* GaAgSe₂O₈ (space group #12), -1% biaxial strain in the (001) plane: DFT (PBEsol) (remark: doubtful) static permittivity 10
* Li2TlGaSe4 (space group I-4): r2SCAN+D4 mean electronic relative permittivity 6.243, long-wavelength refractive index (mean over directions) 2.498
* SnNbBa₂O₆ (space group #123): HSE06 hybrid DFT calculated band gap 0.0 eV
* L11 PdPt (space group #166): r2SCAN meta-GGA lattice constant a 2.765 Å, lattice constant c 13.64 Å, density 16.63 g/cm³, mean distance to the nearest neighbour 2.765 Å, shortest distance from Pt to another atom 2.765 Å
* Zn₃Ir₆Mo₂Cr (space group #65): SevenNet-l3i5 (machine-learned potential) (remark: without LO-TO splitting) top optical phonon 298 cm⁻¹
* BiZn₃ClI₂ (space group #6): HSE06 hybrid DFT volume 34 Å³ per atom
* NbAgO₃ (space group #99): HSE06 hybrid DFT volume 12 Å³ per atom [experiment: NbAgO3 (Pbcm): volume = 12.15 Å³/atom (292 K, diffraction)]
* AlIn₂NSb₂ (space group #119): DFT (PBEsol) (remark: without LO-TO splitting) top optical phonon 353 cm⁻¹